Computed values

| formula | symmetry | system | method | remark | result | observed |
|---|---|---|---|---|---|---|
| huebnerite WMnO4 | - | +1.5% isotropic strain within the (100) plane | PBE | - | highest spin moment of any atom 4.423 Bohr magnetons | unstrained WMnO4 (P2/c): ordered moment = 4.42 μB (for Mn) |
| Mn3CdTe4 | No. 160 | +2.4% isotropic strain within the (0001) plane | PBE | - | highest spin moment of any atom 4.375 Bohr magnetons; strain-induced change in total energy 7.351 meV/atom; ⟨σ∥⟩ (tension positive) 1.496 GPa | - |
| TiMnO3 | No. 161 | - | PBEsol | not the ground state | highest spin moment of any atom 4.325 Bohr magnetons | ordered moment = 3.9 μB (for Mn, 2 K, neutron diffraction) |
| Al7Cu3Eu | No. 167 | - | PBE+U | - | highest spin moment of any atom 6.710 Bohr magnetons | - |
| CoKF4 | No. 38 | - | r2SCAN | - | highest spin moment of any atom 3.230 Bohr magnetons | - |
| NaMn2Si3O9 | P-1 | - | r2SCAN | - | highest spin moment of any atom 4.230 Bohr magnetons | - |
| CdCl2-type NiCl2 | No. 166 | -2% isotropic strain within the (0001) plane | r2SCAN+rVV10 | - | highest spin moment of any atom 1.553 Bohr magnetons; strain-induced change in total energy 7.248 meV/atom; ⟨σ∥⟩ (tension positive) -2.808 GPa | unstrained NiCl2 (R-3m): ordered moment = 2.11 μB (for Ni) |
| VNaSe2O8 | No. 12 | - | PBE+U | - | highest spin moment of any atom 1.870 Bohr magnetons | - |
| AgNi2NaF7 | No. 15 | - | r2SCAN | - | highest spin moment of any atom 1.820 Bohr magnetons | - |
| CeOTe | No. 156 | - | LDA | - | highest spin moment of any atom 0.138 Bohr magnetons | - |
| rhombohedral BiFeO3 | R3c | -3% uniaxial strain along [1-100], other dimensions held | PBEsol | - | highest spin moment of any atom 3.558 Bohr magnetons; σ (uniaxial, tension positive) -7.253 GPa | unstrained BiFeO3 (rhombohedrally distorted perovskite, R3c): ordered moment = 4.11 μB (single crystal, for Fe) |
| SnCoCu2Se4 | No. 42 | 1.5 GPa | HSEsol | - | highest spin moment of any atom 2.364 Bohr magnetons | - |